First-principles data

formula  space group  system  method  result  experimental value
Eu2RhH4  I4/mmm  -  r²SCAN  net moment 1.97 μB per atom  -
Cs<sub>4</sub>Ag<sub>3</sub>Au  P4/mmm, #123  -  r²SCAN  energy of formation -0.01 eV per atom  -
RuIr<sub>2</sub>Zn  P6<sub>3</sub>/mmc, #194  spin-paired calculation  GGA-PBE  bulk modulus 261 GPa  -
wakefieldite (yttrium vanadate)  -  -  GGA-PBE  volume 13.6 Å³ per atom  volume = 13.28 Å³/atom (diffraction)
zinc-blende MgSe  F-43m  -  r²SCAN  density 3.26 g/cm³; energy above competing phases 5 meV/atom; cohesive energy 3.59 eV/atom  MgSe (phase not stated): density = 4.21 g/cm³, cohesive energy = 662 kJ/mol (heats of formation)
Ca2CuZn2Sb3  P-3m1  -  HSE06  net moment 0.00 μB per atom  -
Sr2ThF8  I4/mmm  no spin  r²SCAN+rVV10  volume 17.3 Å³ per atom  -
boron nitride  R3m, #160  -  HSE06  calculated band gap 6.92 eV  BN (phase not stated): band gap = 6.0 eV
CuNi<sub>2</sub>TeO<sub>6</sub>  P1, #1  -  r²SCAN  volume 10.4 Å³ per atom  -
KNi<sub>4</sub>BeAs<sub>2</sub>  P4/mmm, #123  -  GGA-PBEsol  volume 15.6 Å³ per atom  -
K4MgTe3O12  P1  -  HSE06  calculated band gap 3.08 eV  -
CaRh2GaSi  I4mm  -  r²SCAN+rVV10  net moment 0.00 μB per atom  -
HfTi<sub>2</sub>Ni<sub>9</sub>  P6<sub>3</sub>/mmc, #194  -  GGA-PBEsol  volume 11.7 Å³ per atom  -
MgIO<sub>4</sub>(IO<sub>3</sub>)  C2, #5  -  HSE06  calculated least direct gap 2.47 eV  -
SbS<sub>24</sub>I<sub>3</sub>  R3m, #160  -  r²SCAN+D4  energy of formation -0.05 eV per atom  -
Fe<sub>3</sub>CoSi<sub>4</sub>  R3, #146  -  r²SCAN  largest atomic moment 1.14 μB; magnetisation 0.43 T; size of the spin polarisation at Fermi level 71 %  -